First-principles data

formula, symmetry, case, theory, calculated band gap [eV], expt.
Pb3O4, Pbam, -, r²SCAN+rVV10, 1.26, "Pb3O4 (red lead, P42/mbc): band gap = 2.25 eV"
Ba2AgBr5, C2/c, -, HSE06 hybrid DFT, 3.59, -
In3AgRh2, P4/mmm, -, HSE06 hybrid DFT, 0.00, -
SiP, P-3m1, -, r²SCAN+D3(BJ), 0.62, SiP (Cmc21): band gap = 1.71 eV
L21 FeCo2Si, -, -, SCAN, 0.00, -
In2Ba, Imma, +0.75% equibiaxial strain in (001), HSE06 hybrid DFT, 0.00, -
CsGeSbI6, P312, -, TPSSh, 3.02, -
AuAgS, P21/m, +1% equibiaxial strain in (100), r²SCAN+rVV10, 0.38, -
MgZnK2F6, Fm-3m, -, DFT-LDA, 5.67, -
Ac2SeSBr2, P-4m2, "(001) biaxial strain, ε∥ = +1.5%, ε⊥ = 0", HSE12, 4.17, -
TiGeSi, C2/m, -, r2SCAN meta-GGA, 0.00, -
antiperovskite Sr3NSb, -, -3% equibiaxial strain in (001), HSE06 hybrid DFT, 0.71, "Sr3NSb (Pm-3m): optical gap = 1.15 eV (at an unstated temperature, by diffuse reflectance, on a powder)"
MoNbTiSi, P4mm, in the unit cell of TiNbMoGa, HSE06 hybrid DFT, 0.00, -
Se2Br, C2/m, -, HSE06+D3(BJ), 1.25, -
MoWSn2Se8, P3m1, -, rVV10, 0.00, -
BeAg2GeS4, I-42m, on the lattice of BeAg2SnS4, HSE06 hybrid DFT, 1.70, -